Calculated properties

compound  symmetry  case  functional  remark  result  experiment
Ir4GeSi  R-3m  -  MACE-MPA-0 (machine-learned potential)  -  Hill-averaged shear modulus G$_{H}$ 79.10 GPa; E$_{Hill}$ 213.3 GPa; ν (Hill average) 0.348; polycrystalline P-wave velocity 4.694 km s⁻¹; polycrystalline shear wave velocity 2.264 km s⁻¹; θ$_{D}$^el 303.2 K  -
NiO  R-3m  -  DFT-PBEsol  -  Hill-averaged shear modulus G$_{H}$ 76.97 GPa; E$_{Hill}$ 207.2 GPa; elastic modulus C$_{11}$ 325.0 GPa; elastic modulus C$_{12}$ 165.9 GPa; elastic modulus C$_{13}$ 186.3 GPa; elastic modulus C$_{33}$ 288.4 GPa  shear modulus 90.77 GPa (298 K, Voigt-Reuss-Hill average of measured pseudocubic elastic constants), Young's modulus 231.9 GPa (single crystal, 298 K, Voigt-Reuss-Hill average of measured pseudocubic elastic constants)
Pb$_{2}$CGe  Cm  -  PET-OMat-S (machine-learned potential)  -  Hill-averaged shear modulus G$_{H}$ 10.64 GPa; E$_{Hill}$ 29.29 GPa  -
ZnHgMgTe$_{3}$  Cm  -  MACE-MPA-0+D3(BJ) (machine-learned potential)  -  Hill-averaged shear modulus G$_{H}$ 14.69 GPa; E$_{Hill}$ 39.68 GPa; ν (Hill average) 0.350; polycrystalline P-wave velocity 3.324 km s⁻¹; polycrystalline shear wave velocity 1.596 km s⁻¹; θ$_{D}$^el 167.8 K  -
ZnGeN$_{2}$ (zinc germanium dinitride)  R$\bar{3}$m  -  DFT-PBEsol  -  Hill-averaged shear modulus G$_{H}$ 109.1 GPa; E$_{Hill}$ 281.1 GPa; elastic modulus C$_{11}$ 459.4 GPa; elastic modulus C$_{12}$ 127.8 GPa; elastic modulus C$_{13}$ 98.96 GPa  -
AlF3  Pm-3m  -  DFT-PBE  -  Hill-averaged shear modulus G$_{H}$ 75.28 GPa; E$_{Hill}$ 187.3 GPa; elastic modulus C$_{11}$ 289.3 GPa; elastic modulus C$_{12}$ 38.38 GPa; elastic modulus C$_{44}$ 52.79 GPa  -
CdCuMn$_{2}$Sb$_{2}$  R3m  -  PET-OMat-S (machine-learned potential)  -  Hill-averaged shear modulus G$_{H}$ 7.91 GPa; E$_{Hill}$ 22.49 GPa; elastic modulus C$_{11}$ 61.64 GPa; elastic modulus C$_{12}$ 42.43 GPa; elastic modulus C$_{13}$ 41.80 GPa; elastic modulus C$_{33}$ 55.68 GPa  -
Ga$_{2}$Al$_{4}$PNAs$_{4}$  C222  -  GFN1-xTB (tight binding)  -  Hill-averaged shear modulus G$_{H}$ 31.00 GPa; E$_{Hill}$ 80.59 GPa  -
ordered KCl$_{0.5}$Br$_{0.5}$  P4/mmm  -  MACE-MPA-0 (machine-learned potential)  -  Hill-averaged shear modulus G$_{H}$ 7.70 GPa; E$_{Hill}$ 19.92 GPa; elastic modulus C$_{11}$ 43.91 GPa; elastic modulus C$_{12}$ 1.88 GPa; elastic modulus C$_{13}$ 2.30 GPa; elastic modulus C$_{33}$ 44.28 GPa  -
AuCu3-type Tl$_{3}$La  -  -  PET-OMat-S (machine-learned potential)  -  Hill-averaged shear modulus G$_{H}$ 18.69 GPa; E$_{Hill}$ 49.01 GPa; elastic modulus C$_{11}$ 60.75 GPa; elastic modulus C$_{12}$ 34.57 GPa; elastic modulus C$_{44}$ 23.72 GPa  -
AgLaSb$_{2}$  P4/nmm  -  PET-OMat-S (machine-learned potential)  -  Hill-averaged shear modulus G$_{H}$ 32.33 GPa; E$_{Hill}$ 81.85 GPa; elastic modulus C$_{11}$ 105.0 GPa; elastic modulus C$_{12}$ 44.96 GPa; elastic modulus C$_{13}$ 38.83 GPa; elastic modulus C$_{33}$ 77.14 GPa  -
Ga$_{2}$In$_{4}$P$_{3}$Sb$_{3}$  P3m1  -  PET-MAD-S 1.6 (machine-learned potential)  -  Hill-averaged shear modulus G$_{H}$ 25.17 GPa; E$_{Hill}$ 64.96 GPa; elastic modulus C$_{11}$ 82.43 GPa; elastic modulus C$_{12}$ 32.06 GPa; elastic modulus C$_{13}$ 32.44 GPa; elastic modulus C$_{33}$ 110.6 GPa  -
Nb$_{2}$TaNa$_{3}$O$_{9}$  Cm  -  SevenNet-0 (machine-learned potential)  doubtful  Hill-averaged shear modulus G$_{H}$ 61.96 GPa; E$_{Hill}$ 160.7 GPa; ν (Hill average) 0.297; polycrystalline P-wave velocity 6.585 km s⁻¹; polycrystalline shear wave velocity 3.538 km s⁻¹; θ$_{D}$^el 500.6 K  -
ordered AlP$_{0.6}$Sb$_{0.4}$  R3m  -  MACE-MPA-0 (machine-learned potential)  -  Hill-averaged shear modulus G$_{H}$ 31.97 GPa; E$_{Hill}$ 84.03 GPa; elastic modulus C$_{11}$ 121.3 GPa; elastic modulus C$_{12}$ 51.51 GPa; elastic modulus C$_{13}$ 49.49 GPa; elastic modulus C$_{33}$ 135.4 GPa  -
half-Heusler yttrium platinum antimonide  -  -  DFT (LDA)  -  Hill-averaged shear modulus G$_{H}$ 55.48 GPa; E$_{Hill}$ 143.8 GPa; elastic modulus C$_{11}$ 189.1 GPa; elastic modulus C$_{12}$ 81.38 GPa; elastic modulus C$_{44}$ 56.60 GPa  -
In2Ga3P5  C2  on the lattice of In2Ga3As5  SevenNet-l3i5 (machine-learned potential)  -  Hill-averaged shear modulus G$_{H}$ 38.80 GPa; E$_{Hill}$ 86.79 GPa; ν (Hill average) 0.119; polycrystalline P-wave velocity 4.867 km s⁻¹; polycrystalline shear wave velocity 3.201 km s⁻¹; θ$_{D}$^el 352.1 K  -
In$_{5}$BN$_{6}$  P31m  -  PET-OMat-S+D3(BJ) (machine-learned potential)  -  Hill-averaged shear modulus G$_{H}$ 64.75 GPa; E$_{Hill}$ 169.3 GPa; elastic modulus C$_{11}$ 230.1 GPa; elastic modulus C$_{12}$ 113.8 GPa; elastic modulus C$_{13}$ 91.06 GPa; elastic modulus C$_{33}$ 263.9 GPa  -
ordered Si$_{0.5}$Sn$_{0.5}$  P6$_{3}$mc  -  GFN1-xTB (tight binding)  -  Hill-averaged shear modulus G$_{H}$ 21.89 GPa; E$_{Hill}$ 58.90 GPa; elastic modulus C$_{11}$ 90.72 GPa; elastic modulus C$_{12}$ 51.57 GPa; elastic modulus C$_{13}$ 41.53 GPa; elastic modulus C$_{33}$ 124.1 GPa  -
LuGdO$_{3}$  P3m1  -  SevenNet-0 (machine-learned potential)  -  Hill-averaged shear modulus G$_{H}$ 32.53 GPa; E$_{Hill}$ 90.79 GPa; elastic modulus C$_{11}$ 236.6 GPa; elastic modulus C$_{12}$ 150.4 GPa; elastic modulus C$_{13}$ 99.06 GPa; elastic modulus C$_{33}$ 172.8 GPa  -
Ge3Si  P-4m2  -  GFN1-xTB (tight binding)  -  Hill-averaged shear modulus G$_{H}$ 36.80 GPa; E$_{Hill}$ 94.43 GPa; elastic modulus C$_{11}$ 127.0 GPa; elastic modulus C$_{12}$ 38.28 GPa; elastic modulus C$_{13}$ 54.04 GPa; elastic modulus C$_{33}$ 106.6 GPa  -
4H-germanium  -  initial space group P63/mmc  Tersoff (force field)  -  Hill-averaged shear modulus G$_{H}$ 58.07 GPa; E$_{Hill}$ 138.8 GPa; elastic modulus C$_{11}$ 156.7 GPa; elastic modulus C$_{12}$ 39.44 GPa; elastic modulus C$_{13}$ 31.26 GPa; elastic modulus C$_{33}$ 164.9 GPa  Ge (Fd-3m): shear modulus 54.8 GPa; Ge (diamond, Fd-3m): Young's modulus 136 GPa (isotropic polycrystal average)
In2Ga3AlP6  P3m1  on the lattice of In2Ga3AlAs6  SevenNet-l3i5 (machine-learned potential)  -  Hill-averaged shear modulus G$_{H}$ 38.78 GPa; E$_{Hill}$ 87.82 GPa; elastic modulus C$_{11}$ 93.57 GPa; elastic modulus C$_{12}$ 13.73 GPa; elastic modulus C$_{13}$ 10.77 GPa; elastic modulus C$_{33}$ 100.5 GPa  -
ordered InP$_{0.25}$As$_{0.75}$  R3m  -  PET-OMAD-S (machine-learned potential)  -  Hill-averaged shear modulus G$_{H}$ 26.68 GPa; E$_{Hill}$ 68.95 GPa; elastic modulus C$_{11}$ 97.25 GPa; elastic modulus C$_{12}$ 37.14 GPa; elastic modulus C$_{13}$ 31.09 GPa; elastic modulus C$_{33}$ 104.2 GPa  -
Fe$_{2}$BiInO$_{6}$  R3  -  CHGNet 0.3.0 (machine-learned potential)  -  Hill-averaged shear modulus G$_{H}$ 42.50 GPa; E$_{Hill}$ 111.1 GPa; elastic modulus C$_{11}$ 181.2 GPa; elastic modulus C$_{12}$ 89.95 GPa; elastic modulus C$_{13}$ 60.16 GPa; elastic modulus C$_{33}$ 116.3 GPa  -
Sn4SiGe3N8  P1  -  MACE-MPA-0 (machine-learned potential)  -  Hill-averaged shear modulus G$_{H}$ 20.93 GPa; E$_{Hill}$ 53.09 GPa; ν (Hill average) 0.268; polycrystalline P-wave velocity 3.553 km s⁻¹; polycrystalline shear wave velocity 2.000 km s⁻¹; θ$_{D}$^el 260.1 K  -
Nb4WCN4  P3m1  -  PET-OMat-S (machine-learned potential)  -  Hill-averaged shear modulus G$_{H}$ 192.8 GPa; E$_{Hill}$ 479.9 GPa; elastic modulus C$_{11}$ 558.3 GPa; elastic modulus C$_{12}$ 181.5 GPa; elastic modulus C$_{13}$ 162.1 GPa; elastic modulus C$_{33}$ 701.7 GPa  -
BiLiH$_{6}$  R$\bar{3}$  -  DFT-PBEsol  -  Hill-averaged shear modulus G$_{H}$ 12.45 GPa; E$_{Hill}$ 30.81 GPa; elastic modulus C$_{11}$ 36.00 GPa; elastic modulus C$_{12}$ 6.88 GPa; elastic modulus C$_{13}$ 14.27 GPa; elastic modulus C$_{33}$ 33.98 GPa  -
AlInCo$_{4}$Mn$_{2}$  R$\bar{3}$m  -  MACE-MPA-0 (machine-learned potential)  -  Hill-averaged shear modulus G$_{H}$ 81.30 GPa; E$_{Hill}$ 208.0 GPa; elastic modulus C$_{11}$ 300.0 GPa; elastic modulus C$_{12}$ 97.04 GPa; elastic modulus C$_{13}$ 76.52 GPa; elastic modulus C$_{33}$ 313.0 GPa  -
Ru4GeSi3  R3  -  PET-OMat-S (machine-learned potential)  -  Hill-averaged shear modulus G$_{H}$ 82.60 GPa; E$_{Hill}$ 216.1 GPa; elastic modulus C$_{11}$ 320.5 GPa; elastic modulus C$_{12}$ 134.7 GPa; elastic modulus C$_{13}$ 110.6 GPa; elastic modulus C$_{33}$ 334.9 GPa  -
Al$_{2}$NP  P3m1  -  PET-OMat-S (machine-learned potential)  -  Hill-averaged shear modulus G$_{H}$ 60.00 GPa; E$_{Hill}$ 152.8 GPa; elastic modulus C$_{11}$ 184.1 GPa; elastic modulus C$_{12}$ 59.88 GPa; elastic modulus C$_{13}$ 73.15 GPa; elastic modulus C$_{33}$ 244.3 GPa  -
LiIn  Pm-3m  on the lattice of RhIn  MACE-MPA-0 (machine-learned potential)  -  Hill-averaged shear modulus G$_{H}$ 31.74 GPa; E$_{Hill}$ 82.56 GPa; elastic modulus C$_{11}$ 90.56 GPa; elastic modulus C$_{12}$ 58.23 GPa; elastic modulus C$_{44}$ 49.74 GPa; ν (Hill average) 0.301  -
Pb2BiTaO6  R-3  -  SevenNet-0 (machine-learned potential)  -  Hill-averaged shear modulus G$_{H}$ 37.59 GPa; E$_{Hill}$ 101.3 GPa; elastic modulus C$_{11}$ 171.2 GPa; elastic modulus C$_{12}$ 108.9 GPa; elastic modulus C$_{13}$ 76.43 GPa; elastic modulus C$_{33}$ 146.2 GPa  -